Calculated properties

Within PBE, Pb3ZrTi2O9 (lead zirconium titanium oxide) (space group P4mm, tetragonal) ((001) plane strained biaxially by +0.75%) is found to have a mh* (harmonic average over directions) of 0.592 m0, an E_strained − E_unstrained of 0.614 meV/atom and an average in-plane stress (tensile positive) of 0.625 GPa.

Within PBEsol, BiInS2Te (space group Imm2, orthorhombic) is found to have a volume per atom of 33.0 Å^3/atom.

A 2D sheet of GeSc2Se2Te2 was studied in r2SCAN (remark: doubtful), where its valence band maximum below the vacuum level equals 4.92 eV.

Within LDA, Y2GaAl3N6 (yttrium gallium aluminum nitride) (space group Cm, monoclinic) is found to have an electron effective mass of 0.26 m0.

BeZn3S4 (beryllium zinc sulfide) (space group P3m1, trigonal) was studied in SevenNet-0 (machine-learned potential), where its C44 equals 28.76 GPa, its Poisson's ratio (Hill) equals 0.307, its longitudinal sound velocity vl (polycrystalline) equals 5.604 km/s, its vt (polycrystal) equals 2.955 km/s and its θD^el equals 369.6 K.

CoCu (space group Pmm2) was studied in MACE-MPA-0 (machine-learned potential), where its enthalpy of formation equals 0.14 eV/atom.

Li12Mn4SO11 (space group Amm2, orthorhombic) ((010) plane strained biaxially by +1%) was studied in PBEsol (remark: not the ground state), where its volume per atom equals 10.6 Å^3/atom.

Within optB88-vdW, Mo2CoNiSi2 (molybdenum cobalt nickel silicide) (space group R-3m, rhombohedral) is found to have a DOS within ~0.2 eV of EF of 0.648 states/eV per atom.

Si2Al3 (space group Immm) was studied in r2SCAN (remark: doubtful: it includes the strain energy of another functional's geometry), where its enthalpy of formation equals 0.25 eV/atom.

Th2SbN2 (space group I4/mmm, tetragonal) ((001) plane strained biaxially by -1%) was studied in r2SCAN+SOC, where its volume per atom equals 22.4 Å^3/atom. In the lab, unstrained Th2SbN2 (I4/mmm) shows a volume of 22.25 Å³/atom (diffraction).

Within GFN1-xTB (tight binding), wurtzite AlAs (space group P6_3mc, hexagonal) is found to have a Voigt–Reuss–Hill shear modulus of 27.40 GPa, a VRH Young's modulus of 72.37 GPa, a C11 of 106.0 GPa, a C12 of 54.21 GPa, a C13 of 37.53 GPa and a C33 of 134.3 GPa. Measurements on AlAs (F-43m) find a shear modulus of 44 GPa and a Young's modulus of 116 GPa.

Within PBE, Ta4WVC6 (space group P3m1) (-1.2% biaxial strain in the (0001) plane) is found to have a lattice parameter a of 3.091 Å, a unit cell dimension c of 15.34 Å, a calculated density of 13.48 g/cm3, a mean nearest-neighbour (NN) spacing of 2.184 Å, a smallest first-neighbour distance of vanadium of 2.130 Å and a first-shell V bond distance (max.) of 2.142 Å.

Within PBE, Nb4C2PS (space group P-6m2, hexagonal) ((0001) plane strained biaxially by +1.2%) is found to have a DOS within ~0.2 eV of EF of 0.408 states/eV per atom, an E_strained − E_unstrained of 3.253 meV/atom and an average in-plane stress (tensile positive) of 3.365 GPa.

Within r2SCAN, CoIr2Si6 (cobalt iridium silicide) (space group P-3m1, trigonal) (under uniaxial strain of +2% in the [1-100] direction) is found to have a calculated bandgap energy of 0.00 eV.

Within PBE, lonsdaleite (C) is found to have a calculated bandgap energy of 3.35 eV. When C (diamond, Fd-3m) is measured, the band gap is 5.45 eV (undoped).

Within PET-OMat-S (machine-learned potential), a 2D sheet of In3GaTe4 (indium gallium telluride) (isotropic in-plane strain of +3%) is found to have an E_strained − E_unstrained of 11.91 meV/atom and a mean in-plane 2D stress (positive = tensile) of 1.456 N/m.

Bi2Sb4Se2Te7 (space group Cm, monoclinic) ((100) plane strained biaxially by +3%, remaining dimensions unchanged) was studied in PET-MAD-S 1.6+D3(BJ) (machine-learned potential), where its E_strained − E_unstrained equals 10.96 meV/atom and its average in-plane stress (tensile positive) equals 1.585 GPa.

ScCu2InO4 (space group C2/m) (+1.5% uniaxial strain along [001]) was studied in PBEsol, where its volume per atom equals 13.3 Å^3/atom.

Within r2SCAN, HfSn3O8 (hafnium tin oxide) (space group C222, orthorhombic) ((001) plane strained biaxially by -1.5%) (remark: doubtful) is found to have a mh* (harmonic average over directions) of 2.453 m0.

Within SevenNet-l3i5 (machine-learned potential), Dion–Jacobson layered perovskite CsLaNb2O7 is found to have an enthalpy of formation of -2.76 eV/atom.

MnHgS2 (manganese mercury sulfide) (space group P3m1, trigonal) was studied in MACE-MPA-0 (machine-learned potential) (remark: not the ground state), where its volume per atom equals 24.7 Å^3/atom.

Within revTPSS, Fe2PtNi (space group Pmmm) (on the lattice of Ru2PtNi) is found to have a DOS within ~0.2 eV of EF of 0.669 states/eV per atom, an average vF of 4.264 10⁵ m/s, a DOS spin polarization near EF of -51.73 % and a highest spin magnetic moment among all atomic sites of 2.914 μB.

Rh2Ni intermetallic (space group P-3m1, trigonal) was studied in r2SCAN, where its net magnetic moment μ equals 0.48 μB per atom.

ZrTi2VSi4 (zirconium titanium vanadium silicide) (space group Pmm2, orthorhombic) was studied in revTPSS, where its DOS within ~0.2 eV of EF equals 0.542 states/eV per atom.